| Formula | Symmetry | System | Functional | Remark | Result | measured |
|---|---|---|---|---|---|---|
| Ga₄V₂O₁₁ | P2₁/c | - | r²SCAN | - | density 4.24 g/cm³; energy above competing phases 91 meV/atom; cohesive energy 5.22 eV/atom | - |
| Sc₂TiO₅ | Cm | temperature: 300 | r²SCAN | - | lattice thermal conductivity along c at 300 K by the Boltzmann equation in r2SCAN 8.28 W/(m K) | - |
| LiHf₃N₄ | Pm3̄m | - | r²SCAN | - | shear modulus 193 GPa; Young's modulus 462 GPa | - |
| Y₃InN₄ | I4/mmm | - | r2SCAN, without spin-orbit coupling, averaged at 300 K, over all directions | - | mean hole mass 0.65 mₑ | - |
| BaVO₃ | P6₃/mmc | - | r²SCAN | - | bulk modulus 137 GPa | - |
| NaBaBr₃ | Cmcm | (001) surface plane | r²SCAN | - | surface energy 0.3 J/m² | - |
| ordered BeTe₀.₈Se₀.₂ | I4̄m2 | temperature: 300 | r2SCAN+rVV10 | - | lattice thermal conductivity in its best direction at 300 K by the Boltzmann equation in r2SCAN 48.30 W/(m K); mean lattice thermal conductivity with one isotope of each element at 300 K by the Boltzmann equation in r2SCAN 59.78 W/(m K); share of the heat-carrying phonons' scattering that is by four-phonon collisions at 300 K by the Boltzmann equation in r2SCAN 7.0 %; free path beyond which half of the heat is carried at 300 K by the Boltzmann equation in r2SCAN 129.6 nm; lattice thermal conductivity along a at 300 K by the Boltzmann equation in r2SCAN 48.30 W/(m K); lattice thermal conductivity along b at 300 K by the Boltzmann equation in r2SCAN 48.30 W/(m K) | - |
| MgVO₂ | R3̄m | temperature: 300 | Boltzmann equation in PET-OMat, on a structure that the potential relaxed and DFT didn't | - | mean lattice thermal conductivity at 300 K by the Boltzmann equation in a learned potential 23.40 W/(m K); lattice thermal conductivity in its best direction at 300 K by the Boltzmann equation in a learned potential 25.39 W/(m K); lattice thermal conductivity in its worst direction at 300 K by the Boltzmann equation in a learned potential 19.41 W/(m K); ratio of the best direction's lattice thermal conductivity to the worst's at 300 K by the Boltzmann equation in a learned potential 1.31; mean lattice thermal conductivity with one isotope of each element at 300 K by the Boltzmann equation in a learned potential 24.51 W/(m K); mean width of the phonons, as a share of their frequency, at 300 K by the Boltzmann equation in a learned potential 0.86 % | - |
| La₂Zn₆Sn₃ | P6̄2m | - | r²SCAN | - | volume 22 Å³ per atom | - |
| ordered Zr₀.₅Ti₀.₅Pt | Cm | - | a learned potential, harmonic, on a structure that the potential relaxed and DFT didn't | - | lowest optical phonon at Γ (negative if imaginary) by a learned potential 11 cm⁻¹; highest phonon at Γ without the LO shift by a learned potential 244 cm⁻¹; lowest phonon among the waves that double the cell (negative if imaginary) by a learned potential 14 cm⁻¹; most imaginary phonon (negative, or 0 if there is none) by a learned potential -10 cm⁻¹; top of the phonon spectrum by a learned potential 262 cm⁻¹ | - |
| V₂W₂O₁₁ | P2₁/c | - | r2SCAN+U | - | volume 14 Å³ per atom | - |
| Ge₂SiAs | R3̄ | - | r2SCAN+D4 | - | density 4.59 g/cm³; energy above competing phases 62 meV/atom | - |
| CAsOF₇ | P2₁/m | - | the Bethe-Salpeter equation for an X-ray absorption spectrum (on r2SCAN's bands) | - | cross-section at the first peak of the C K edge by the Bethe-Salpeter equation 9.80 Mb | - |
| Ti₄C₃ | Cmmm | - | r²SCAN | - | net moment 0.0 μB per atom | - |
| DyBiSbAsSe₆ | P2₁/m | - | r2SCAN+rVV10 | - | density 6.53 g/cm³; energy above competing phases 37 meV/atom | - |
| BeCo₂S₄ | Fd3̄m | temperature: 300 | Boltzmann equation in the hybrid HSE06 | - | mean lattice thermal conductivity in HSE06 at 300 K 53.3 W/(m K); lattice thermal conductivity in its worst direction at 300 K by the Boltzmann equation in HSE06 53.32 W/(m K); ratio of the best direction's lattice thermal conductivity to the worst's at 300 K by the Boltzmann equation in HSE06 1.00; mean width of the phonons, as a share of their frequency, at 300 K by the Boltzmann equation in HSE06 0.22 %; share of the lattice thermal conductivity that is tunnelling between modes at 300 K by the Boltzmann equation in HSE06 0.63 % | - |
| Ge₄S₅ | I4/m | - | r2SCAN+rVV10 | - | energy of formation -0.2 eV per atom | - |
| siliceous ferrierite (silica) | Immm | - | r²SCAN | - | energy of formation -3.0 eV per atom | SiO2 (P3121): formation enthalpy -910.9 kJ/mol (298 K, Kubaschewski thermochemical tables) |
| RbNaMgBr₂Cl₂ | P2₁/c | - | r²SCAN | - | net moment 0.0 μB per atom | - |
| RuTeSe | P2₁3 | (210) surface plane | r2SCAN+rVV10 | may be polar | surface energy 1.5 J/m² | - |
| Li₂GeV₂O₈ | P4̄ | - | r²SCAN | - | volume 14 Å³ per atom | - |
| Cu4SnAs4P6 | R3m | - | r²SCAN | - | bulk modulus 63 GPa | - |
| Ba2BiH2 | I4/mmm | - | GGA-PBEsol | - | net moment 0.0 μB per atom | - |
| Sc₂VC₂ | P3̄m1 | (101̄3) surface plane | r²SCAN | - | work function 3.2 eV | - |